Calculated properties

Crystal & Symmetry & Case & Theory & Calculated bandgap energy [eV] & lab value \\
\hline
YNbO₄ & #119 & +2% axial strain in the [110] direction & r²SCAN & 2.3 & unstrained YNbO4 (C2/c): band gap 4.1 eV \\
PbSe & - & two-dimensional (2D) nanosheet & PBEsol & 2.1 & - \\
rock salt RbF & - & biaxial ε∥ = -3%, (110) plane & GLLB-SC & 11.2 & unstrained RbF (Fm-3m): band gap 10.3 eV \\
SbTiNbO6 & P-1 & -0.5% biaxial strain in the (001) plane & r²SCAN & 2.6 & - \\
Ti₅S₈ & #12 & biaxial ε∥ = +1.2%, (001) plane & TPSS & 0.0 & - \\
SnPbSSe & #6 & -0.75% axial strain in the [010] direction & TPSS & 0.7 & - \\
InGa₃Te₄ & #156 & +1% axial strain in the [1-100] direction & HSE06@PBE & 0.6 & - \\
In₂SbAs & #1 & - & PBEsol & 0.0 & InAs0.50Sb0.50 (alloy, zinc blende, F-43m): band gap 0.11 eV (film, 5 K, magneto-infrared transmission) \\
Nb4VC2N3 & P-6m2 & - & r²SCAN & 0.0 & - \\
BiSeCl & #62 & at 6 GPa & PBE0@PBE & 2.3 & - \\
LaBiLu₂O₆ & #164 & - & PBEsol0 & 2.9 & - \\
ZnSc2TiO6 & R3 & - & PBE & 3.3 & - \\
HgCd3S2Se2 & Pmm2 & - & PBEsol+D3(BJ) & 0.5 & - \\
Ta₃NbO₁₀ & #6 & - & PBEsol & 1.6 & - \\
Sc₂O₃ & #160 & +2.4% axial strain in the [11-20] direction & GW (G0W0 from PBE) & 4.9 & unstrained Sc2O3 (cubic, Ia-3): band gap 6.0 eV \\
ZnSnCTe & #24 & biaxial ε∥ = +2%, (001) plane & PBE & 0.0 & - \\
RbAgGeF₆ & #156 & +0.8% axial strain in the [0001] direction & HSE06@PBE & 5.0 & - \\
alpha-quartz GeO2 & P3221 & - & HSEsol & 5.2 & band gap 6.6 eV (hexagonal, quartz type) \\
HgCd₂S₂Se & #156 & +1.5% [0001]/[11-20] shear strain & PBEsol & 0.0 & - \\
Mg₃Sb & #221 & - & r²SCAN & 0.0 & - \\
HfSeTe & #164 & in the MoSeTe lattice & PBE+D3(BJ) & 0.0 & - \\
paraelectric LiNbO3 & R-3c & at 10 GPa & HSE06@PBE & 4.6 & LiNbO3 (R3c) at ambient pressure: band gap 4.0 eV (approximate) \\
Sr3HfSn2O9 & P4/mmm & - & LDA & 1.7 & - \\
Au₂ClBr & #109 & - & PBE0@PBE & 3.7 & - \\